GaIn<sub>2</sub>Mg<sub>8</sub> (space group #71)
functional: r²SCAN
volume: 22 Å³ per atom

Sn<sub>2</sub>Ta (space group #140)
functional: r²SCAN
volume: 22 Å³ per atom
observed: Sn2Ta (Fddd): volume = 22.04 Å³/atom (diffraction)

Cu<sub>4</sub>MgSc (space group #216)
functional: r²SCAN
volume: 14 Å³ per atom

Ir3In2S2 (space group R-3m)
functional: r²SCAN
volume: 18 Å³ per atom

PdF<sub>2</sub> (space group #61)
functional: r²SCAN
volume: 14 Å³ per atom
observed: PdF2 (P42/mnm): volume = 13.87 Å³/atom (diffraction)

SnAgAsTe<sub>3</sub> (space group #11)
functional: r2SCAN+rVV10
volume: 28 Å³ per atom

KCo2In9 (space group P6/mmm)
functional: r²SCAN
volume: 23 Å³ per atom
observed: volume = 23.63 Å³/atom (293 K, diffraction)

Al<sub>2</sub>Ag<sub>2</sub>Sr (space group #139)
functional: r²SCAN
volume: 22 Å³ per atom

Cm<sub>2</sub>GeCl<sub>2</sub> (space group #164)
functional: r2SCAN+rVV10
volume: 27 Å³ per atom

Zr<sub>5</sub>HfSc<sub>2</sub> (space group #107)
functional: r²SCAN
volume: 24 Å³ per atom

Zn<sub>3</sub>Pd<sub>2</sub>Mg<sub>4</sub> (space group #164)
functional: r²SCAN
volume: 16 Å³ per atom

Ag4Au3Zn (space group C2/m)
functional: r²SCAN
volume: 17 Å³ per atom

Sc<sub>2</sub>PoS<sub>2</sub> (space group #71)
functional: r2SCAN+rVV10
volume: 26 Å³ per atom

BaTmAuTe3 (space group Cmcm)
functional: r2SCAN+rVV10
volume: 31 Å³ per atom

AgGa2Br8 (space group C2/m)
functional: r2SCAN+rVV10
volume: 32 Å³ per atom

Ru<sub>2</sub>SrRb<sub>2</sub>O<sub>7</sub> (space group #139)
functional: r²SCAN
volume: 14 Å³ per atom

Ga<sub>2</sub>Ru<sub>3</sub>Sc<sub>2</sub> (space group #12)
functional: r²SCAN
volume: 16 Å³ per atom

RuLi<sub>2</sub>O<sub>4</sub> (space group #91)
functional: r²SCAN
volume: 10 Å³ per atom

Sn<sub>4</sub>Cu<sub>4</sub>Ti<sub>3</sub> (space group #71)
functional: r²SCAN
volume: 18 Å³ per atom

Zn<sub>5</sub>Au<sub>3</sub>Mg<sub>2</sub> (space group #36)
functional: r²SCAN
volume: 17 Å³ per atom

C<sub>12</sub>H<sub>6</sub>O<sub>2</sub>Br<sub>4</sub> (space group #5)
functional: r2SCAN+rVV10
volume: 13 Å³ per atom
observed: volume = 13.63 Å³/atom (90 K, diffraction)

MnSc<sub>2</sub>Si (space group #38)
functional: r²SCAN
volume: 19 Å³ per atom

VNa<sub>5</sub>O<sub>4</sub>F<sub>2</sub> (space group #38)
functional: r²SCAN
volume: 14 Å³ per atom

Ra3MgTa2O9 (space group P-3m1)
functional: r²SCAN
volume: 14 Å³ per atom